TaW2 in #227; HISS; electronic DOS in a window of about ±0.2 eV centered on the Fermi energy 0.456 states/eV per atom
YBiO4 in #141; r²SCAN (remark: without LO-TO splitting); top zone-centre optical mode 716 cm^-1
Cr3N in P6322; PBEsol (remark: without LO-TO splitting); top zone-centre optical mode 703 cm^-1
LiZnN in #216; PET-OMAD-S (machine-learned potential); average volume per atom 9.5 A^3/atom [experiment: volume 9.67 Å³/atom (diffraction)]
CaSb2SnO6 in #146; HSEsol; calculated electronic band gap 4.28 eV
PdSeO4 in #15, under uniaxial strain of +1.2% in the [100] direction; SevenNet-l3i5 (machine-learned potential); average volume per atom 17.0 A^3/atom
Ta3Rh5 in #65, (001)-plane biaxial strain: +1.6%; PBEsol; average volume per atom 15.1 A^3/atom
Ta2C in #162; AM05 (remark: doubtful: it includes the strain energy of another functional's geometry); ΔHf -0.64 eV atom⁻¹ [experiment: Ta2C (P-3m1): formation enthalpy -203 kJ/mol (298 K)]